Simulation summary

## As2 Cu1 In3 Se2 in P$\bar{4}$m2, no. 115
PET-OMat-S (machine-learned potential) results
ΔH$_{f}$: -0.33 eV per atom

## Bi1 Sb1 Se2 Te1 in P2$_{1}$/m, no. 11, 3 GPa
HSE06+D3(BJ) results
computed electronic band gap: 0.52 eV
lab value: Bi1 Sb1 Se2 Te1 (alloy, R-3m) at ambient pressure: band gap = 0.26 eV (5 K, onset of infrared transmittance)

## Ag1 O4 Sc1 Sr2 in P4/mmm, no. 123
PBEsol results
incompressibility: 97 GPa

## Nb2AlN in R-3m
BLYP results
electronic DOS in a window of about ±0.2 eV centered on the Fermi energy: 0.721 states/eV per atom
⟨v$_{F}$⟩: 2.486 10⁵ m/s

## B1 Be1 Ga1 in F$\bar{4}$3m, no. 216
PBEsol results
electronic DOS in a window of about ±0.2 eV centered on the Fermi energy: 0.046 states/eV per atom
G$_{Hill}$: 108.0 GPa
polycrystalline Young's modulus (Hill): 259.8 GPa
C$_{11}$: 323.1 GPa
C$_{12}$: 56.78 GPa
C$_{44}$: 93.84 GPa

## Se8 Sn3 Ti1 in P2/m, no. 10, +3.6% [100] uniaxial strain, lateral dimensions fixed
HSE06+D3(BJ) results
computed electronic band gap: 0.00 eV

## Ag5 Cd1 Sr1 in I$\bar{4}$m2, no. 119
PBEsol results
incompressibility: 78 GPa

## Cd3 Pb2 S1 Se4 in Imm2, no. 44
PBEsol results
incompressibility: 28 GPa

## Mn4CN in Fdd2
PET-OMat-S (machine-learned potential) results
volume: 9.8 Å^3/atom

## Sc2 Si3 in Imm2, no. 44
rSCAN results
volume: 18.1 Å^3/atom

## Ba1 Sn1 Sr1 in F$\bar{4}$3m, no. 216
PET-OMAD-S (machine-learned potential) results
G$_{Hill}$: 12.40 GPa
polycrystalline Young's modulus (Hill): 31.88 GPa
C$_{11}$: 46.63 GPa
C$_{12}$: 13.86 GPa
C$_{44}$: 10.28 GPa
Poisson's ratio (Voigt–Reuss–Hill average): 0.286

## ZnTeO4 in P2/c, +1.2% biaxial strain in the (010) plane
r2SCAN results
remark: without LO-TO splitting
highest optical phonon frequency at Γ: 774 1/cm

## wurtzite MgSe in P6$_{3}$mc, no. 186, biaxial ε$_{∥}$ = -1.5%, (10$\bar{1}$0) plane
r2SCAN results
E$_{strained}$ − E$_{unstrained}$: 2.650 meV atom⁻¹
mean biaxial stress (tension positive): -1.073 GPa

## Hg4CdSe2Te3 in Imm2
r2SCAN+SOC results
remark: doubtful: it includes the strain energy of another functional's geometry
ΔH$_{f}$: -0.32 eV per atom

## Al1 Ge1 S1 in R$\bar{3}$m, no. 166
PET-OMat-S+D3(BJ) (machine-learned potential) results
volume: 21.8 Å^3/atom

## C49 ZrSi$_{2}$, under uniaxial strain of -3% in the [100] direction
r2SCAN results
electronic DOS in a window of about ±0.2 eV centered on the Fermi energy: 0.215 states/eV per atom
E$_{strained}$ − E$_{unstrained}$: 10.21 meV atom⁻¹
uniaxial normal stress (compression negative): -6.450 GPa